Computed values

Calculations on Cr5 Mn1 S8 (space group I4̄m2) with r²SCAN yield a volumetric mass density of 3.72 g/cc, a formation energy with respect to competing phases of 15 meV/atom and an atomization energy per atom of 4.21 eV/atom.
With evGW0 from r²SCAN, we obtain for Br6 Ca2 Sr1 (space group R3̄) a lowest direct quasiparticle bandgap at the evGW₀ level of 7.50 eV.
With PBEsol+DMFT at 600 K, paramagnetic, we obtain for cubic perovskite SrCrO₃ (double counting: following, kelvin: 600) an energy gap from paramagnetic DMFT of 0.0 eV, a m*/m_DFT from DMFT of 3.2, a DMFT electronic specific heat coefficient per formula unit of 24.8 mJ/(mol K²), a largest PM-state long-lived site magnetic moment along one axis calculated with DMFT of 1.7 μB and a maximum instantaneous local moment along a single axis (DMFT) of 2.26 μB.
Calculations on monoclinic Y₂WO₆ with r²SCAN yield a net magnetization of 0.00 μB/atom.
Calculations on K2 O7 S2 (space group Imm2) with HSE06 yield a calculated energy gap of 6.92 eV.
With r²SCAN+U, we obtain for LiNbO3-type FeInO₃ (space group R3c) a V/N of 11.3 Å3/atom. Experimentally, FeInO3 (P63/mmc) has a volume of 11.67 Å³/atom (296 K, diffraction).
Calculations on As4 Fe3 Ni4 (space group P4mm) with r²SCAN yield a net magnetization of 0.23 μB/atom.
With r²SCAN+rVV10, we obtain for As3 Cu1 Zn4 (space group Cm) a net magnetization of 0.00 μB/atom.